Cs2GeCl6 [Fm-3m] was studied in DFT (PBEsol), where its theoretical electronic band gap equals 2.15 eV.
RuCoSi [F-43m] was studied in DFT (PBEsol), where its theoretical electronic band gap equals 0.00 eV.
Within HSE06@PBE, ordered Mg₀.₂₅Zn₀.₇₅O [Pm3̄m, cubic] is found to have a theoretical electronic band gap of 3.01 eV. When Mg0.25Zn0.75O (alloy, P63mc) is measured, the band gap is 3.83 eV (film, optical absorption).
Within HSE06@PBE, BaAlGeH [P3m1] (+2% biaxial strain in the (0001) plane, other dimensions held) is found to have a theoretical electronic band gap of 1.09 eV.
Within DFT (PBEsol), ordered Sc₀.₅Al₀.₅N [P4/nmm, tetragonal] is found to have a theoretical electronic band gap of 0.16 eV.
Within r2SCAN meta-GGA, lithium gallium oxide (LiGaO₂) [I4₁/amd, tetragonal] (at the lattice parameters of LiInO₂) is found to have a theoretical electronic band gap of 2.58 eV. In experiments on unstrained LiGaO2 (orthorhombic, Pna21), the band gap is 5.6 eV.
fluorite-type CoSi2 [Fm-3m] (+2% uniaxial strain along [110], other dimensions held) was studied in DFT-LDA, where its theoretical electronic band gap equals 0.00 eV.
Within r2SCAN meta-GGA, wurtzite BeO [P6₃mc, hexagonal] is found to have a theoretical electronic band gap of 8.40 eV. In the lab, it shows a band gap of 10.6 eV (wurtzite).